DFT results

Formula & Symmetry & Case & Functional & Result & experiment \\
\hline
trigonal ZrSe2 (zirconium selenide) & P-3m1, trigonal & - & HSE06 hybrid DFT & calculated VBM–CBM gap 0.6 eV & band gap = 1.18 eV \\
low quartz (O2Si) & - & +2.25% (0001) biaxial strain & DFT (PBEsol) & mean atomic volume 13 Å³/atom & unstrained O2Si (P3121): volume = 12.56 Å³/atom (diffraction) \\
rhombohedral Mn4O3S3 & R32, rhombohedral & - & r2SCAN meta-GGA & net spin moment 0.0 μB/atom & - \\
trigonal intermetallic FeMo2 & P-3m1, trigonal & 42% unlike-species pairs, P-3m1 ordering & MS2 & net spin moment 0.7 μB/atom & - \\
trigonal intermetallic Ru3Co2Ni & P-3m1, trigonal & same cell size and shape as Fe3Co2Ni & DFT (PBE) & net spin moment 0.5 μB/atom & - \\
cubic intermetallic Be4ReGa & F-43m, cubic & - & MACE-MPA-0 (machine-learned potential) & bulk modulus B0 231 GPa & - \\
CdHgBr4 (cadmium mercury bromide) & - & isolated sheet, uniaxial strain of +3.2% in the sheet plane, transverse to the shortest primitive vector & HSE06@PBE & EA 4.6 eV & - \\
hexagonal Gd2O3 & - & +1% (0001) biaxial strain, out-of-plane dimension fixed & DFT (PBEsol) & largest on-site spin moment 6.779 μ_B; strain energy 2.940 meV atom⁻¹; average in-plane normal stress (+ tensile, − compressive) 3.724 GPa & - \\